Ag₃PS₄ in I4̄2m, no. 121 was studied in r2SCAN meta-GGA, where its theoretical lowest direct bandgap equals 1.71 eV. Measurements on Ag3PS4 (Pmn21) find an optical gap of 2.43 eV (at room temperature, by diffuse reflectance).
Within HSE06 hybrid DFT, ZnSnF6 in Fm-3m is found to have a theoretical lowest direct bandgap of 6.03 eV and a theoretical E_g^SOC of 6.02 eV.
Within HSE06 hybrid DFT, strontium lead oxide (Sr₃PbO₄) in Fmm2, no. 42 is found to have a theoretical lowest direct bandgap of 3.43 eV and a theoretical E_g^SOC of 2.70 eV.
Within HSE06 hybrid DFT, Pb2BiAsF4 in P3m1 is found to have a theoretical lowest direct bandgap of 1.37 eV.
Within HSE06 hybrid DFT, half-Heusler HfCoAs is found to have a theoretical lowest direct bandgap of 2.35 eV.
Within HSE06 hybrid DFT, Cs4HgCdSn2 in P-1 is found to have a theoretical lowest direct bandgap of 0.67 eV.
Within HSE06 hybrid DFT, In₂Si₂O₅ in Pbcn, no. 60 is found to have a theoretical lowest direct bandgap of 0.84 eV, a mass per unit volume of 3.84 g/cm³ and an E_compound − E_competing phases of 59 meV atom⁻¹.
Within r2SCAN meta-GGA, Cu₂SiSe₃ in Cc, no. 9 is found to have a theoretical lowest direct bandgap of 0.68 eV.
Within HSE06 hybrid DFT, GaGeNbO₆ in P4₂nm, no. 102 is found to have a theoretical lowest direct bandgap of 3.35 eV, a mass per unit volume of 5.94 g/cm³ and an E_compound − E_competing phases of 58 meV atom⁻¹.
barium tin telluride (Ba₃SnTe) in Pnma, no. 62 was studied in HSE06 hybrid DFT, where its theoretical lowest direct bandgap equals 0.74 eV.
Within HSE06 hybrid DFT, zinc aluminum arsenide (Zn₃Al₂As₄) in I4̄2m, no. 121 is found to have a theoretical lowest direct bandgap of 1.18 eV, a mass per unit volume of 4.72 g/cm³ and an E_compound − E_competing phases of 98 meV atom⁻¹.
Ca₂CrHf₄V₂Si₃O₂₄ in C2, no. 5 was studied in HSE06 hybrid DFT, where its theoretical lowest direct bandgap equals 2.94 eV.
Within HSE06 hybrid DFT, lutetium titanium oxide (Lu₂TiO₅) in Cmcm, no. 63 is found to have a theoretical lowest direct bandgap of 4.88 eV.
Within HSE06 hybrid DFT, Hf(SO₄)₂ in P3̄m1, no. 164 is found to have a theoretical lowest direct bandgap of 6.20 eV.
platinum selenide (PtSe) in P4₂/mbc, no. 135 was studied in HSE06 hybrid DFT, where its theoretical lowest direct bandgap equals 1.43 eV, its mass per unit volume equals 11.53 g/cm³ and its E_compound − E_competing phases equals 23 meV atom⁻¹.
Within HSE06 hybrid DFT, lanthanum molybdenum oxide (LaMoO₃) in Pnma, no. 62 is found to have a theoretical lowest direct bandgap of 2.59 eV, a mass per unit volume of 7.16 g/cm³ and an E_compound − E_competing phases of 46 meV atom⁻¹.
Within r2SCAN meta-GGA, lithium dysprosium vanadium oxide (LiDy₆VO₁₂) in Cm, no. 8 (remark: 4f levels left out) is found to have a theoretical lowest direct bandgap of 2.22 eV.
Within HSE06 hybrid DFT, RuIrSb5Te in C2/m is found to have a theoretical lowest direct bandgap of 0.22 eV and a theoretical E_g^SOC of 0.26 eV.
Within HSE06 hybrid DFT, manganese iridium selenide (MnIr₂Se₄) in P2/m, no. 10 is found to have a theoretical lowest direct bandgap of 0.47 eV.
Within HSE06 hybrid DFT, ZnAlGeN₃ in C222, no. 21 is found to have a theoretical lowest direct bandgap of 3.41 eV.
Within HSE06 hybrid DFT, NaCoGeO₄ in P2/m, no. 10 is found to have a theoretical lowest direct bandgap of 4.45 eV.
CaSeO₃ in Pnma, no. 62 was studied in HSE06 hybrid DFT, where its theoretical lowest direct bandgap equals 5.82 eV and its theoretical E_g^SOC equals 5.59 eV.
Within HSE06+D3, Ga₅As₅H₅I₂BrCl₂ in Pmn2₁, no. 31 is found to have a theoretical lowest direct bandgap of 2.24 eV, a theoretical E_g^SOC of 2.04 eV, a mass per unit volume of 4.17 g/cm³ and an E_compound − E_competing phases of 52 meV atom⁻¹.
Within HSE06 hybrid DFT, GeAsP in Pbam is found to have a theoretical lowest direct bandgap of 1.98 eV and a mass per unit volume of 4.08 g/cm³.